Computed values

vdW-DF-cx predicts that potassium hexaboride (space group #221) has a calculated band-gap energy of 0.00 eV.
Experimentally, TlCl (Pm-3m) has a shear modulus of 9 GPa, a Young's modulus of 24 GPa, a Poisson's ratio of 0.33 (CsCl type, 300 K, Hill average from single-crystal constants, ultrasonic pulse), a C11 of 40.3 GPa (single crystal) and a C12 of 15.5 GPa (single crystal). PBE0 gives CsCl-type thallium(I) chloride an isotropic shear modulus of 8.87 GPa, a tensile modulus (isotropic) of 23.7 GPa, an aggregate Poisson's ratio of 0.333, a single-crystal elastic constant C11 of 42.6 GPa, a single-crystal elastic constant C12 of 14.2 GPa and a single-crystal elastic constant C13 of 14.2 GPa.
In experiments on CaMn2O4 (Pbcm), the volume is 10.84 Å³/atom (280 K, diffraction). r2SCAN+D3 gives CaMn₂O₄ marokite a volume of 10.7 Å³/atom.
RPBE predicts that Fe₄O₅ (space group #63) has a Fe spin moment of 3.48 μ_B and an O spin moment of 0.16 μ_B.
In the lab, LiIn (Fd-3m) shows a bulk modulus of 39 GPa (NaTl type). r2SCANh predicts that LiIn (space group Fd-3m) has a bulk modulus B of 42 GPa.
Experimentally, GaN (P63mc) has a volume of 11.52 Å³/atom (diffraction). r2SCAN+D4 gives zinc-blende gallium nitride (space group #216) a volume of 11.3 Å³/atom.
DFT (r2SCAN) gives half-Heusler hafnium nickel tin a single-crystal elastic constant C33 of 265 GPa, a single-crystal elastic constant C44 of 81.2 GPa and a single-crystal elastic constant C66 of 81.2 GPa.
DFT-PBE gives potassium trimolybdate (space group #15) a unit-cell edge length a of 14.359 angstrom, a b of 8.399 angstrom, a unit-cell edge length c of 8.898 angstrom and a unit cell parameter beta of 98.69 deg.
r2SCAN-L gives Rh₃Th₇ (space group #186) a magnetic moment per atom of 0.00 μB per atom.
r2SCAN+D3 predicts that KEuSiS4 (space group P21) has a unit-cell edge length a of 6.516 angstrom, a b of 6.639 angstrom, a unit-cell edge length c of 8.465 angstrom and a unit cell parameter beta of 107.73 deg.
vdW-DF2 predicts that Au₃Hf (space group #59) has a volume of 20.3 Å³/atom.
Experiment gives Zr2Ga (I4/mcm) a volume of 20.39 Å³/atom (diffraction). PET-OMATPES (a learned potential that was trained on r2SCAN), at its own relaxed structure and not DFT's predicts that Zr2Ga (space group I4/mcm) has a volume of 20.3 Å³/atom.
HISS predicts that Ba₂HgS₅ (space group #62) (geometry optimized at the r²SCAN+rVV10 level) has a calculated band-gap energy of 3.13 eV.
r2SCAN+rVV10, corrected for spin-orbit coupling predicts that Tl2TeI6 (space group P21/c) has a formation energy from the elements of -0.38 eV/atom.
Experimentally, LiYF4 (I41/a) has a shear modulus of 35 GPa (Voigt average of ultrasonic elastic constants), a Young's modulus of 75 GPa, a Poisson's ratio of 0.31 (Voigt average of ultrasonic elastic constants), a C11 of 121 GPa (tetragonal, single crystal, 298 K), a C12 of 60.9 GPa (ultrasonic) and a C13 of 52.6 GPa (ultrasonic). B3LYP gives scheelite yttrium lithium fluoride an isotropic shear modulus of 35.9 GPa, a tensile modulus (isotropic) of 94.0 GPa, an aggregate Poisson's ratio of 0.311, a single-crystal elastic constant C11 of 123 GPa, a single-crystal elastic constant C12 of 52.6 GPa and a single-crystal elastic constant C13 of 60.1 GPa.
As measured, MgS (Fm-3m) has a zone-centre TO phonon of 251 cm⁻¹ (NaCl type). B3LYP predicts that rock-salt MgS (space group Fm-3m) has a Γ-point TO mode frequency of 202 1/cm.
PBE0 predicts that RbSe₂Tb (space group #166) (remark: 4f levels left out) has a calculated band-gap energy of 3.40 eV.
HSE06+D3 predicts that fergusonite lanthanum niobate (space group #15) has a high-frequency relative permittivity of 4.24.
hybrid DFT (HSE06) predicts that monoclinic copper germanium sulfide (space group #9) has a bulk modulus B of 74 GPa.
In the lab, Cs2ZnSn3Se8 (P212121) shows a = 7.815, b = 12.653, c = 18.375 Å (293 K, diffraction, on the paper's own axes). vdW-DF3-opt2 predicts that Cs2ZnSn3Se8 (space group P212121) has a unit-cell edge length a of 7.816 angstrom, a b of 12.450 angstrom and a unit-cell edge length c of 18.416 angstrom.
r2SCAN+U predicts that inverse spinel nickel ferrite (space group #74) has a volume of 10.4 Å³/atom.
Experiment gives HfC (Fm-3m) a bulk modulus of 243 GPa (rock salt, single crystal, from measured single-crystal elastic constants). OFR2 predicts that rock-salt hafnium carbide (space group #225) has a bulk modulus B of 249 GPa.
As measured, Ag2KS4Sb (I-42m) has a = 6.886, c = 8.438 Å (diffraction). revPBE predicts that Ag₂KS₄Sb (space group #121) has a unit-cell edge length a of 6.836 angstrom and a unit-cell edge length c of 9.586 angstrom.
Experimentally, BeI2 (I41/acd) has a volume of 33.01 Å³/atom (diffraction). optB88-vdW gives beryllium iodide (space group #142) a volume of 33.2 Å³/atom.